Simulation summary

orthorhombic silver sulfide (Ag₂S) [P2₁2₁2₁, orthorhombic], (001)-oriented surface, 3.5 Å film by PBEsol+D3 => ionization potential (IP) 4.5 eV
Ca2RuH6 [Fm-3m], (111) surface, 8.2 Å film by r2SCAN meta-GGA => ionization potential (IP) 4.1 eV
monoclinic InGaTe₃ [Cc, monoclinic], (010)-oriented surface, 12.8 Å film by HSE12s => ionization potential (IP) 5.8 eV
Ca2SnSe4 [Pbam], (010) surface, 17.5 Å film by HSE06 hybrid DFT => ionization potential (IP) 5.6 eV
tetragonal ordered Mg₀.₄Cd₀.₆Te [I4̄m2, tetragonal], (100)-oriented surface, 6.9 Å film by r2SCAN meta-GGA => ionization potential (IP) 5.6 eV
rhombohedral K₂HF [R3̄m, rhombohedral], (101̄0)-oriented surface, 6.7 Å film by mBEEF => ionization potential (IP) 3.1 eV
orthorhombic ordered Rb₀.₅K₀.₅Au [Amm2, orthorhombic], (110)-oriented surface, 10.0 Å film by HSE06 hybrid DFT => ionization potential (IP) 3.3 eV
WMoS₃Se, isolated sheet by HSE12 (remark: doubtful) => ionization potential (IP) 6.5 eV
trigonal CsCaSbBr₆ [P312, trigonal], (112̄0)-oriented surface, 14.7 Å film by HSE06 hybrid DFT => ionization potential (IP) 7.0 eV
monoclinic lanthanum diselenide (LaSe₂) [P2₁/c, monoclinic], (001)-oriented surface, 4.2 Å film by r2SCAN meta-GGA => ionization potential (IP) 6.1 eV
Pb3CdS4 [Imm2], (100) surface, 8.1 Å film by r2SCAN meta-GGA => ionization potential (IP) 5.0 eV
SrAu2SnSe4 [I222], (010) surface, 15.8 Å film by HSE06 hybrid DFT => ionization potential (IP) 5.8 eV
GaAl2PSb2 [Cm], (010) surface, 10.5 Å film by r2SCAN meta-GGA => ionization potential (IP) 5.2 eV
WSSe [Pnnm], sheet, 3 layers by rev-vdW-DF2 => ionization potential (IP) 5.2 eV
orthorhombic sodium peroxide (NaO) [Immm, orthorhombic], (010)-oriented surface, 9.7 Å film by DFT-LDA => ionization potential (IP) 4.0 eV
CdSe [P42/mnm], (001) surface, 4.3 Å film by HSEsol => ionization potential (IP) 6.6 eV; vs expt.: CdSe (P63mc): ionisation energy 6.62 eV (photoemission)
rhombohedral Cs₃K₂AuAs₂ [R3̄m, rhombohedral], (112̄0)-oriented surface, 11.9 Å film by r2SCAN meta-GGA => ionization potential (IP) 2.1 eV
CsKC2 [Pnma], (010) surface, 5.9 Å film by GGA-PBEsol => ionization potential (IP) 3.0 eV
Ba4Bi2S [C2/m], (110) surface, 8.9 Å film by r2SCAN meta-GGA => ionization potential (IP) 2.9 eV
Pb3S2I2 [C2/m], (110) surface, 12.3 Å film by HLE17 => ionization potential (IP) 6.7 eV
tetragonal AuInTe₂ [I4̄2m, tetragonal], (001)-oriented surface, 13.8 Å film by DFT-LDA => ionization potential (IP) 5.8 eV
orthorhombic Ti₃Pt₂NiGe₃ [Imm2, orthorhombic], (010)-oriented surface, 12.3 Å film by GGA-PBEsol => ionization potential (IP) 4.3 eV
monoclinic Cd₃O₂Cl₂ [P2₁/c, monoclinic], (001)-oriented surface, 6.0 Å film by HSE06 hybrid DFT => ionization potential (IP) 7.5 eV
monoclinic BaAsF [C2/m, monoclinic], (010)-oriented surface, 8.9 Å film by HSE06 hybrid DFT => ionization potential (IP) 2.7 eV